{"compound": "HfSiO4", "space_group": "F-43m", "method": "GGA-PBEsol", "remark": "without LO-TO splitting", "highest Γ-point phonon frequency [cm-1]": 1062, "experimental value": "HfSiO4 (I41/amd): highest zone-centre phonon = 1018 cm⁻¹ (Raman spectroscopy)"}
{"compound": "RbScGaF7", "space_group": "Amm2", "method": "DD-r2SCANH", "calculated VBM–CBM gap [eV]": 10.3}
{"compound": "IAtCl2", "space_group": "P-1", "method": "r2SCAN+D4", "calculated direct gap E_g,dir [eV]": 1.060}
{"compound": "AgInS2", "space_group": "Pmn21", "method": "optPBE-vdW", "density of states within about 0.4 eV of the Fermi energy [states/eV per atom]": 0.077}
{"compound": "CrGa", "space_group": "Pm-3m", "system": "+1.6% uniaxial strain along [111]", "method": "MACE-MPA-0 (machine-learned potential)", "volume per atom [Å^3/atom]": 15, "experimental value": "unstrained CrGa (R-3m): volume = 13.78 Å³/atom (diffraction)"}
{"compound": "FeCuO3", "space_group": "R-3", "method": "optPBE-vdW", "magnetization M [μB/atom]": 0.0}
{"compound": "Co2PtPd", "space_group": "P4/mmm", "system": "+1% uniaxial strain along [001]", "method": "EAM (force field)", "volume per atom [Å^3/atom]": 13}
{"compound": "Pt2GeSi", "space_group": "P4/nmm", "system": "cell parameters taken from Ni2GeSi", "method": "r2SCAN meta-GGA", "density of states within about 0.2 eV of the Fermi energy [states/eV per atom]": 0.096}
{"compound": "NaBiZr2O6", "space_group": "C2/m", "method": "mBJ", "remark": "doubtful", "CBM effective mass [m₀]": 2.30}
{"compound": "PuAl3", "space_group": "Pm-3m", "system": "(001)-plane biaxial strain: +1.5%", "method": "DFT-LDA", "density of states within about 0.4 eV of the Fermi energy [states/eV per atom]": 1.100, "strain-induced change in total energy [meV per atom]": 4.891, "avg. in-plane stress (+ = tension) [GPa]": 2.700}
{"compound": "Ru2GeSi", "space_group": "P21", "method": "vdW-DF", "remark": "doubtful: the gap is so narrow that the bands may be crossed or inverted", "calculated direct gap E_g,dir [eV]": 0.203, "experimental value": "RuSi0.5Ge0.5 (alloy, P213): band gap = 0.2 eV (electrical transport)"}
{"compound": "Bi3As5Te6", "space_group": "Pm", "system": "(001)-plane biaxial strain: -2%", "method": "r2SCAN meta-GGA", "largest Bi–ligand distance in the first coordination shell [angstrom]": 3.236, "strain perpendicular to the (001) plane [%]": 3.458}
{"compound": "Sr2Ag2MnO2Se2", "space_group": "I4/mmm", "method": "PET-OMat-S (machine-learned potential)", "polycrystalline shear modulus in the Voigt-Reuss-Hill approximation [GPa]": 32.77, "Hill-averaged Young's modulus [GPa]": 83.60, "elastic tensor component C11 [GPa]": 117.6, "elastic tensor component C12 [GPa]": 55.22, "elastic tensor component C13 [GPa]": 37.06, "elastic tensor component C33 [GPa]": 80.80}
{"compound": "Ca2RuAuO6", "space_group": "R3", "method": "GGA-PBEsol", "formation energy from the elements [eV/atom]": -1.6}
{"compound": "MgZnO2", "space_group": "Pm", "method": "MACE-MPA-0+D3(BJ) (machine-learned potential)", "volume per atom [Å^3/atom]": 12}
{"compound": "Li2TlAsS4", "space_group": "I-42m", "system": "+1.5% biaxial strain in the (100) plane", "method": "HSE06+BSE", "median energy of optical transitions [eV]": 5.495}
{"compound": "InGa3Al4N8", "space_group": "P3m1", "system": "uniaxially strained by +0.75% along [0001]", "method": "EV93", "directional harmonic mean hole mass ⟨1/m_h*⟩⁻¹ [m₀]": 0.839}
{"compound": "IrRuRh4Ni2Al8", "space_group": "Imm2", "method": "PET-OMat-S (machine-learned potential)", "formation energy from the elements [eV/atom]": -0.9}
{"compound": "TeAsI", "space_group": "P21/m", "system": "(100)-plane biaxial strain: -1.2%", "method": "HSE06+D3", "calculated VBM–CBM gap [eV]": 1.3}
{"compound": "Ca2Rh", "space_group": "I4/mcm", "method": "HSE06 hybrid DFT", "softest optical mode frequency at q = 0 (negative if unstable) [cm-1]": 37.26}
{"compound": "rhombohedral perovskite LaAlO3", "method": "GGA-PBEsol", "CBM effective mass [m₀]": 0.79}
{"compound": "Sc6CuTeSe", "space_group": "P-62m", "method": "r2SCAN meta-GGA", "volume per atom [Å^3/atom]": 21}
{"compound": "CaTeF6", "space_group": "C2/m", "method": "GGA-PBEsol", "remark": "doubtful: two programs disagree under PBEsol", "volume per atom [Å^3/atom]": 20}
{"compound": "WRu2Pt", "space_group": "Amm2", "system": "(001)-plane biaxial strain: -1%", "method": "r2SCAN meta-GGA", "lattice constant a [angstrom]": 3.804, "b lattice parameter [angstrom]": 7.708, "lattice constant c [angstrom]": 7.885, "ρ [g/cm^3]": 16.69, "mean NN distance [angstrom]": 2.636, "shortest bond length from W to its first coordination sphere [angstrom]": 2.576}
{"compound": "Cs2KTiF6", "space_group": "Fm-3m", "system": "(111)-plane biaxial strain: -2.25%", "method": "GGA-PBEsol", "magnetization M [μB/atom]": 0.1}
{"compound": "Fe5Co2Ni", "space_group": "R3m", "system": "(0001)-plane biaxial strain: +3.6%", "method": "HSEsol", "magnetization M [μB/atom]": 2.5}
{"compound": "MgVO3", "space_group": "Cmcm", "system": "(010)-plane biaxial strain: -3%", "method": "WC", "magnetization M [μB/atom]": 0.2}
{"compound": "TiWS2Se2", "space_group": "P-3m1", "method": "r2SCAN+D3(BJ)-ATM", "density of states within about 0.4 eV of the Fermi energy [states/eV per atom]": 0.249}
{"compound": "hexagonal Pd2Si", "system": "(10-10)-plane biaxial strain: -1%", "method": "HSE06 hybrid DFT", "volume per atom [Å^3/atom]": 14, "experimental value": "unstrained Pd2Si (P-62m): volume = 13.94 Å³/atom (diffraction)"}
{"compound": "CrCu2ZnN", "space_group": "P4/mmm", "system": "(001)-plane biaxial strain: -1.5%", "method": "GGA-PBEsol", "strain perpendicular to the (001) plane [%]": 0.822}
{"compound": "TiWAl10", "space_group": "P312", "method": "optB86b-vdW+SOC", "magnetization M [μB/atom]": 0.0}
{"compound": "Ni3In", "space_group": "Pm-3m", "system": "+3.6% shear strain between [110] and [001]", "method": "PBEsol+DMFT", "largest long-lived d-shell local moment in the paramagnetic state [μ_B]": 0.200, "maximum equal-time d-shell moment [μ_B]": 1.000, "quasiparticle mass renormalization": 1.891}